First-principles data

[GGA-PBEsol] intermetallic LaFeNi₄ (P6̄m2): DOS within ~0.2 eV of EF = 1.020 states/eV per atom, spin polarisation of the electronic states near the Fermi level = -56.97 %, highest spin moment of any atom = 2.529 μB [lab value: LaFeNi4 (alloy, P6/mmm): ordered moment 2.11 μB (for Fe, 20 K, neutron powder diffraction)]
[GGA-PBEsol] MnHgSSe (P3m1) (remark: doubtful): DOS within ~0.2 eV of EF = 0.079 states/eV per atom, spin polarisation of the electronic states near the Fermi level = 17.47 %
[r²SCAN] NbNiAl2 (Fm-3m): DOS within ~0.2 eV of EF = 0.884 states/eV per atom, average vF = 2.958 10⁵ m/s
[RPBE] GePdNi₂Si₄ (Pm): DOS within ~0.2 eV of EF = 0.380 states/eV per atom
[GGA-PBEsol] intermetallic LiAuCu (Imma): DOS within ~0.2 eV of EF = 0.300 states/eV per atom
[GGA-PBE] GaVCGe (P3m1): DOS within ~0.2 eV of EF = 0.621 states/eV per atom, average vF = 2.874 10⁵ m/s, spin polarisation of the electronic states near the Fermi level = 37.36 %, highest spin moment of any atom = 0.481 μB
[GGA-PBE] FePS₄, free-standing 2D crystal, on the lattice of NiPS4: DOS within ~0.2 eV of EF = 0.504 states/eV per atom, spin polarisation of the electronic states near the Fermi level = -99.00 %, highest spin moment of any atom = 0.877 μB
[AM05] ordered Zr₀.₅Ti₀.₅Si₀.₅Ge₀.₅ (Pm), +1.5% biaxial strain in the (001) plane: DOS within ~0.2 eV of EF = 0.278 states/eV per atom